{"formula": "ScBiAl2O6", "sg": "R3", "case": "+0.8% uniaxial strain along [0001]", "xc": "mBJ", "me* [m_0]": 0.77}
{"formula": "ordered Zr0.5Ti0.5N", "sg": "P4/mmm", "case": "P = 3 GPa", "xc": "r2SCAN", "lowest Γ-point phonon frequency excluding acoustic modes (imaginary reported as negative) [1/cm]": 228.3}
{"formula": "ordered Hg0.5Zn0.5S", "sg": "R3m", "xc": "PET-MAD-S 1.6+D3(BJ) (machine-learned potential)", "volume [A^3/atom]": 22.3}
{"formula": "ordered SnS1.75Se0.25", "sg": "Pm", "case": "uniaxial strain ∥ [100]: -1.5%", "xc": "PBE+D3(BJ)", "me* [m_0]": 0.34}
{"formula": "ordered GaAs0.5Sb0.5", "sg": "P3m1", "case": "in the In2AsSb lattice", "xc": "LDA", "remark": "without LO-TO splitting", "top zone-centre optical mode [1/cm]": 195}
{"formula": "antifluorite Ca2Si", "xc": "r2SCAN", "E_f [eV per atom]": -0.54, "observed": "Ca2Si (Pnma): formation enthalpy = -168 kJ/mol (powder, 298 K, Knudsen effusion mass spectrometry and microbalance)"}
{"formula": "Ba2TiSnO6", "sg": "P4/mmm", "case": "+4.5% uniaxial strain along [110]", "xc": "r2SCAN", "cell parameter a [Å]": 4.154, "c lattice constant [Å]": 8.020, "density ρ [g/cc]": 6.456, "average nearest-neighbor distance ⟨dNN⟩ [Å]": 2.188, "shortest bond length from Ti to its first coordination sphere [Å]": 1.934, "longest center-to-vertex distance in the Ti coordination polyhedron [Å]": 2.077}
{"formula": "ordered Si2.5Ge0.5C2", "sg": "R3m", "xc": "PET-OMAD-S (machine-learned potential)", "C11 [GPa]": 310.6, "C12 [GPa]": 111.0, "C13 [GPa]": 15.34, "C33 [GPa]": 144.7, "C44 [GPa]": -394.4}
{"formula": "Si2VMo2N5", "sg": "R3m", "xc": "PBEsol", "volume [A^3/atom]": 8.7}
{"formula": "BaNCTeCl", "sg": "P21/m", "case": "-1.2% (100) biaxial strain", "xc": "PBE", "volume [A^3/atom]": 28.0}
{"formula": "AuKS", "sg": "Cmcm", "xc": "GW (G₀W₀@PBE)", "theoretical lowest direct bandgap [eV]": 3.419}
{"formula": "RuTiSr2O6", "sg": "I4/m", "case": "-0.8% (001) biaxial strain", "xc": "MACE-MPA-0 (machine-learned potential)", "strain energy [meV per atom]": 1.171, "⟨σ∥⟩ (tension positive) [GPa]": -1.897}
{"formula": "cubic InAgCs2Br6", "xc": "PBE", "volume [A^3/atom]": 35.2}
{"formula": "ordered InSb0.25P0.75", "sg": "P-43m", "xc": "PET-OMAD-S (machine-learned potential)", "E_f [eV per atom]": -0.13}
{"formula": "FeMnBi2O6", "sg": "P21/c", "xc": "PBE+U", "E_f [eV per atom]": -1.73}
{"formula": "ordered ZnS0.5Se0.5", "sg": "P3m1", "xc": "r2SCAN", "lowest Γ-point phonon frequency excluding acoustic modes (imaginary reported as negative) [1/cm]": 62.66}
{"formula": "Ga4PN3", "sg": "P-43m", "xc": "HSE06", "theoretical lowest direct bandgap [eV]": 0.688}
{"formula": "YNaSi2O6", "sg": "P4/mmm", "case": "P = 4 GPa", "xc": "PBEsol", "volume [A^3/atom]": 8.9}
{"formula": "OICl", "sg": "R-3", "xc": "r2SCAN+rVV10", "me* [m_0]": 0.67}
{"formula": "TaSe2", "case": "free-standing 2D crystal", "xc": "PBEsol", "WF [eV]": 4.67}
{"formula": "ordered PbGe0.5Si2.5", "sg": "Cmm2", "case": "in the Sn2GeSi5 lattice", "xc": "r2SCAN", "average nearest-neighbor distance ⟨dNN⟩ [Å]": 2.433, "⟨d⟩ from the Pb site to its 4 NNs [Å]": 2.601}
{"formula": "WMoSi4", "sg": "Cmme", "xc": "TPSS", "average DOS within approximately ±0.4 eV of the Fermi level [states/eV per atom]": 0.113}
{"formula": "Sn2CuNi", "sg": "Pmma", "xc": "PBE", "E_f [eV per atom]": -0.08}
{"formula": "TaMo", "sg": "Cmmm", "xc": "r2SCAN", "average DOS within approximately ±0.2 eV of the Fermi level [states/eV per atom]": 0.717}